Simulation summary

| Compound | Space group | Case | Method | Remark | Result | lab value |
|---|---|---|---|---|---|---|
| TiSiO4 | P2 | - | DFT-PBE | without LO-TO splitting | highest Γ-point phonon frequency 1118 1/cm | - |
| Sc2YLaO6 | P-3m1, trigonal | - | DFT-r2SCAN | - | hole eff. mass (directional harmonic avg.) 1.645 m_0 | - |
| ReMo3S6Se2 | P3m1, trigonal | - | PBE+D3(BJ) | - | cell length a 3.189 angstrom; lattice constant c 24.21 angstrom; D_calc 6.417 g/cm³; mean distance to the closest neighbouring atom 2.419 angstrom | - |
| Al5P3As2 | R3m, rhombohedral | - | PET-OMat-S (machine-learned potential) | - | ΔE_f -0.56 eV/atom | - |
| ZnPbO2 | P4/nmm, tetragonal | - | MACE-MPA-0 (machine-learned potential) | doubtful: it includes the strain energy of another functional's geometry | ΔE_f -1.20 eV/atom | - |
| Ga2NAs | Pm, monoclinic | - | DFT-PBEsol | - | V/N 16.5 Å³ per atom | - |
| Al3ScO6 | Cm, monoclinic | biaxial ε_∥ = +3.6%, (100) plane | WC | - | effective mass of electrons 0.79 m_0 | - |
| W5GeSi2 | Ima2, orthorhombic | biaxial ε_∥ = +1.2%, (100) plane | PET-MAD-S 1.6 (machine-learned potential) | - | total energy per atom referenced to zero strain 6.393 meV atom⁻¹; average in-plane stress (tensile positive) 5.871 GPa | - |
| tetragonal sodium tantalum oxide | - | - | HSE06@PBE | - | computed energy band gap 4.07 eV | NaTaO3 (Pnma): optical gap = 4.0 eV (at room temperature, from the onset of optical absorption) |
| NbTi2N3 | C2/m, monoclinic | C2/m site ordering, fraction of unlike pairs = 50% | DFT-r2SCAN | - | computed energy band gap 0.00 eV | - |
| cubic potassium niobium oxide | - | - | SCAN | - | V/N 13.0 Å³ per atom | KNbO3 (P4mm): volume = 12.98 Å³/atom (diffraction) |
| Al3NiCoIr | P3m1, trigonal | - | DFT-PBEsol | - | electronic DOS in a window of about ±0.2 eV centered on the Fermi energy 0.653 states/eV per atom; spin polarization near E_F -4.12 %; max. atomic spin moment m_s 0.127 μ_B; direction-averaged Drude plasma frequency 4.796 eV; in-plane Drude plasma frequency 4.828 eV; intraband plasma energy for polarisation parallel to the c axis 4.731 eV | - |
| Al2AsSb | F-43m, cubic | biaxial ε_∥ = -1.5%, (001) plane | MACE-MPA-0 (machine-learned potential) | - | total energy per atom referenced to zero strain 2.934 meV atom⁻¹; average in-plane stress (tensile positive) -1.198 GPa | - |
| Ba2LaRuO6 | R-3 | - | DFT-PBE | - | cell length a 6.127 angstrom; lattice constant c 14.81 angstrom; D_calc 6.319 g/cm³; mean distance to the closest neighbouring atom 2.185 angstrom; minimum distance from O to its nearest neighbors 1.979 angstrom; largest O–ligand distance in the first coordination shell 1.979 angstrom | - |
| Cd2Zn3S5 | R3m | - | rSCAN | - | computed energy band gap 1.95 eV | - |
| In2TeSe | P4/mmm, tetragonal | under 6 GPa pressure | DFT-PBEsol | - | computed energy band gap 0.00 eV | - |
| CdMg3 | Pm-3m, cubic | +2.4% uniaxial deformation along [001], cell otherwise fixed | DFT-PBEsol | - | wavenumber of the lowest-lying optical phonon at the Brillouin zone centre (negative if imaginary) 112.8 1/cm | - |
| alpha-rhodium sesquioxide | - | biaxial ε_∥ = +2%, (0001) plane | r2SCAN+D3(BJ) | - | V/N 10.7 Å³ per atom | - |
| sodium niobium oxide | R3c, rhombohedral | +1.5% uniaxial deformation along [0001], cell otherwise fixed | SevenNet-0 (machine-learned potential) | - | total energy per atom referenced to zero strain 1.454 meV atom⁻¹; uniaxial stress (tension positive) 2.436 GPa | - |
| aluminum nitride | - | freestanding sheet, isotropic in-plane strain of -0.8% | rev-vdW-DF2 | - | wavenumber of the lowest-lying optical phonon at the Brillouin zone centre (negative if imaginary) 414.1 1/cm | - |
| silver niobium oxide | Cmcm, orthorhombic | - | HSE06@PBE | - | computed minimum direct band gap 2.904 eV | AgNbO3 (Pbcm): band gap = 2.8 eV (polycrystal, UV-vis absorption) |
| CaZnO2 | P3m1 | - | BLYP | - | G_VRH 24.86 GPa; polycrystalline Young's modulus (Hill) 67.94 GPa; elastic constant C11 121.0 GPa; elastic constant C12 66.82 GPa; elastic constant C13 67.67 GPa | - |
| NiPt | R-3m, rhombohedral | - | WC | - | electronic DOS in a window of about ±0.2 eV centered on the Fermi energy 1.472 states/eV per atom; average Fermi velocity 3.353 10⁵ m/s; spin polarization near E_F -65.56 %; max. atomic spin moment m_s 0.800 μ_B | Ni0.5Pt0.5 (alloy, Fm-3m): ordered moment = 0.28 μB (for Ni, magnetic diffuse neutron scattering) |
| thallous selenide | - | freestanding sheet | DFT (LDA) | - | computed minimum direct band gap 1.484 eV | - |